DFT-HSE06 predicts that Sc4CuTe [P21/m] (remark: doubtful: it includes the strain energy of another functional's geometry) has an energy of formation of -0.49 eV/atom. r2SCAN+SOC gives PtSrSb [P-6m2, No. 187] (remark: doubtful: it includes the strain energy of another functional's geometry) an energy of formation of -1.05 eV/atom. PET-OMat-S (machine-learned potential) predicts that ThCs2I4Br2 [I4/mmm, No. 139] has an energy of formation of -1.72 eV/atom. SOGGA gives Zr2Hf3C2N3 [R3m, No. 160] (remark: doubtful: it includes the strain energy of another functional's geometry) an energy of formation of -1.62 eV/atom. SCAN predicts that Au3PdCu2Ca6 [Cmmm, No. 65] (remark: doubtful: it includes the strain energy of another functional's geometry) has an energy of formation of -0.61 eV/atom. PET-OMAD-S (machine-learned potential) predicts that Zn3Y [Pnma, No. 62] has an energy of formation of -0.39 eV/atom. In the lab, it shows a formation enthalpy of -158.2 kJ/mol (powder, 298 K, zinc vapour pressure by dew point). r2SCAN+rVV10 predicts that Hf2Ni4ZnAl [P-3m1] has an energy of formation of -0.54 eV/atom. rev-vdW-DF2 gives AlZr2Si2 [Immm, No. 71] (remark: doubtful: it includes the strain energy of another functional's geometry) an energy of formation of -0.76 eV/atom. SevenNet-0 (machine-learned potential) predicts that KEuPdO3 [C2/m] has an energy of formation of -1.72 eV/atom. DFT-HSE06 gives Mo6Ta5Zr [Immm, No. 71] (remark: doubtful: it includes the strain energy of another functional's geometry) an energy of formation of -0.13 eV/atom. rev-vdW-DF2 gives ordered Bi2Te0.5S2.5 [Pmn21, No. 31] an energy of formation of -0.41 eV/atom. DFT-HSE06 gives WRb2ClBr5 [I4mm, No. 107] (remark: doubtful: it includes the strain energy of another functional's geometry) an energy of formation of -1.18 eV/atom. DFT-PBEsol gives In6P4SbAs [C222, No. 21] an energy of formation of -0.16 eV/atom. MACE-MPA-0 (machine-learned potential) gives Cu3TiO4 [Cm, No. 8] an energy of formation of -1.50 eV/atom. DFT-PBEsol predicts that SnMgLi2Se3S [Pc, No. 7] has an energy of formation of -0.96 eV/atom. DFT-HSE06 gives GaAlPt12Hf2 [I4/mmm, No. 139] an energy of formation of -1.01 eV/atom. vdW-DF gives Al2Cu3NiHf2 [P3m1, No. 156] (remark: doubtful: it includes the strain energy of another functional's geometry) an energy of formation of -0.36 eV/atom. TPSS gives MgCu3O4 [Cmmm] (remark: doubtful: it includes the strain energy of another functional's geometry) an energy of formation of -1.02 eV/atom. PET-OMat-S+D3(BJ) (machine-learned potential) predicts that Ga3Al2N3As2 [C2, No. 5] has an energy of formation of -0.55 eV/atom. vdW-DF2 gives SnO2 [Pnma] (remark: doubtful: it includes the strain energy of another functional's geometry) an energy of formation of -1.38 eV/atom. Measurements on SnO2 (tetragonal, P42/mnm) find a formation enthalpy of -577.63 kJ/mol (298 K). DFT-PBEsol gives PdCo2Fe2 [I4/mmm, No. 139] an energy of formation of 0.03 eV/atom. rev-vdW-DF2 gives TiWMo2Se4Te4 [Cm] an energy of formation of -0.47 eV/atom. PET-MAD-S 1.6 (machine-learned potential) predicts that Ti2NbSi2 [P4/mbm] has an energy of formation of -0.81 eV/atom. DFT-PBEsol gives Co4NiAl3 [Cmmm] an energy of formation of -0.43 eV/atom. OFR2 gives MoW2Ta [Immm, No. 71] (remark: doubtful: it includes the strain energy of another functional's geometry) an energy of formation of -0.11 eV/atom. PET-MAD-S 1.6 (machine-learned potential) predicts that Al9NbTi2 [Immm, No. 71] has an energy of formation of -0.45 eV/atom. PET-OMAD-S (machine-learned potential) gives Ga2Pd3Mg3 [Cmcm, No. 63] an energy of formation of -0.58 eV/atom. DFT-PBEsol gives GaAgPdPt [P4mm, No. 99] an energy of formation of -0.43 eV/atom. LAK predicts that In4Bi3LaO12 [Pm, No. 6] (remark: doubtful: it includes the strain energy of another functional's geometry) has an energy of formation of -1.97 eV/atom. PET-MAD-S 1.6 (machine-learned potential) gives InAgPtSc [F-43m, No. 216] an energy of formation of -0.70 eV/atom. DFT-HSE06 predicts that Ti4CP2N [P-3m1, No. 164] (remark: doubtful: it includes the strain energy of another functional's geometry) has an energy of formation of -1.35 eV/atom. DFT-PBEsol predicts that Ni4TiZrSi12 [C2/m, No. 12] has an energy of formation of -0.36 eV/atom.